Simulation summary

With r²SCAN+D3(BJ), we obtain for Ga₅Al₃Se₈ (gallium aluminum selenide) (space group P3m1, trigonal) (+1% biaxial strain in the (0001) plane) a cell parameter a of 3.787 angstrom, a lattice parameter c of 32.20 angstrom, a density ρ of 4.407 g/cm3, a mean nearest-neighbor separation of 2.458 angstrom, a shortest Al nearest-neighbour distance of 2.450 angstrom and a distance from Al to its farthest first-shell neighbor of 2.483 angstrom.
With DFT (PBEsol), we obtain for HZO (space group P4/mmm, tetragonal) a cell parameter a of 3.566 angstrom, a lattice parameter c of 5.044 angstrom, a density ρ of 8.638 g/cm3 and a mean nearest-neighbor separation of 2.180 angstrom.
Calculations on Cd₂STe (space group P3m1, trigonal) (-0.5% uniaxial strain along [11-20]) with DFT (PBEsol) yield a cell parameter a of 4.364 angstrom, a lattice parameter c of 14.28 angstrom, a density ρ of 5.442 g/cm3, a mean nearest-neighbor separation of 2.623 angstrom, a shortest Cd nearest-neighbour distance of 2.517 angstrom and a distance from Cd to its farthest first-shell neighbor of 2.825 angstrom.
Calculations on InGa₂N₃ (indium gallium nitride) (space group I4̄m2, tetragonal) (+1% uniaxial strain along [001]) with DFT (PBEsol) yield a cell parameter a of 3.270 angstrom, a lattice parameter c of 14.22 angstrom, a density ρ of 6.472 g/cm3, a mean nearest-neighbor separation of 1.992 angstrom, a shortest N nearest-neighbour distance of 1.961 angstrom and a distance from N to its farthest first-shell neighbor of 2.136 angstrom.
With r2SCAN meta-GGA, we obtain for Ti₄Si₃Ge (space group Fmmm, orthorhombic) (+2.4% uniaxial strain along [001]) a cell parameter a of 7.257 angstrom, a unit-cell edge length b of 7.521 angstrom, a lattice parameter c of 8.799 angstrom, a density ρ of 4.818 g/cm3, a mean nearest-neighbor separation of 2.613 angstrom and a shortest Ge nearest-neighbour distance of 2.613 angstrom.
With DFT (PBE), we obtain for TmEr4Ni2Sn (space group I4/mcm) a cell parameter a of 7.574 angstrom and a lattice parameter c of 13.25 angstrom.
With DFT (PBEsol), we obtain for the Zr-Mo-Ga-Sn compound Zr₃Mo₃GaSn (space group R3, rhombohedral) a cell parameter a of 7.437 angstrom, a lattice parameter c of 8.991 angstrom, a density ρ of 8.676 g/cm3, a mean nearest-neighbor separation of 2.647 angstrom, a shortest Sn nearest-neighbour distance of 2.887 angstrom and a distance from Sn to its farthest first-shell neighbor of 3.005 angstrom.
With r2SCAN meta-GGA, we obtain for TaNbO₄ (tantalum niobium oxide) (space group P2₁/c, monoclinic) a cell parameter a of 5.730 angstrom, a unit-cell edge length b of 4.945 angstrom, a lattice parameter c of 5.727 angstrom, a density ρ of 7.935 g/cm3, a mean nearest-neighbor separation of 2.006 angstrom and a β (conventional cell) of 119.4 deg.
Calculations on Lu₃Mn₂Pb₂Ge (lutetium manganese lead germanide) (space group Cmcm, orthorhombic) with DFT (PBE) yield a cell parameter a of 4.349 angstrom, a unit-cell edge length b of 11.00 angstrom and a lattice parameter c of 14.97 angstrom.
Calculations on Sr₂Zr₂P₃Cl₃ (space group Amm2, orthorhombic) (at 0.5 GPa) with DFT (PBE) yield a cell parameter a of 6.139 angstrom, a unit-cell edge length b of 6.218 angstrom, a lattice parameter c of 12.90 angstrom, a density ρ of 3.757 g/cm3, a mean nearest-neighbor separation of 2.664 angstrom and a shortest P nearest-neighbour distance of 2.281 angstrom.
Calculations on La₃ScO₆ (lanthanum scandium oxide) (space group R3, rhombohedral) (+0.8% biaxial strain in the (0001) plane) with DFT (PBEsol) yield a cell parameter a of 5.994 angstrom, a lattice parameter c of 16.70 angstrom, a density ρ of 5.346 g/cm3, a mean nearest-neighbor separation of 2.227 angstrom, a shortest La nearest-neighbour distance of 2.327 angstrom and a distance from La to its farthest first-shell neighbor of 2.566 angstrom.
Calculations on LiOs₂AgO₆ (lithium osmium silver oxide) (space group R32, rhombohedral) with DFT (PBEsol) yield a cell parameter a of 5.284 angstrom, a lattice parameter c of 13.09 angstrom, a density ρ of 9.304 g/cm3 and a mean nearest-neighbor separation of 1.980 angstrom.
With DFT (PBEsol), we obtain for Nb₃RuN₄ (niobium ruthenium nitride) (space group P3m1, trigonal) (+1.5% biaxial strain in the (0001) plane) a cell parameter a of 3.152 angstrom, a lattice parameter c of 9.885 angstrom, a density ρ of 8.510 g/cm3, a mean nearest-neighbor separation of 2.142 angstrom, a shortest Nb nearest-neighbour distance of 2.145 angstrom and a distance from Nb to its farthest first-shell neighbor of 2.329 angstrom.
Calculations on HfSi₂O₆ (space group C222, orthorhombic) (-0.8% biaxial strain in the (100) plane) with DFT (PBE) yield a cell parameter a of 5.281 angstrom, a unit-cell edge length b of 9.864 angstrom, a lattice parameter c of 5.999 angstrom, a density ρ of 3.515 g/cm3, a mean nearest-neighbor separation of 1.671 angstrom and a shortest Hf nearest-neighbour distance of 1.950 angstrom.
Calculations on K3TaO8 (space group I-42m) with r2SCAN meta-GGA yield a cell parameter a of 6.817 angstrom, a lattice parameter c of 7.762 angstrom, a density ρ of 3.924 g/cm3, a mean nearest-neighbor separation of 1.847 angstrom, a shortest Ta nearest-neighbour distance of 2.007 angstrom and a distance from Ta to its farthest first-shell neighbor of 2.061 angstrom. When K3TaO8 (I-42m) is measured, a = 6.8 Å (powder X-ray diffraction).
With DFT (PBE), we obtain for CaVSi₂ (calcium vanadium silicide) (space group Pnma, orthorhombic) a cell parameter a of 7.683 angstrom, a unit-cell edge length b of 3.717 angstrom and a lattice parameter c of 10.26 angstrom.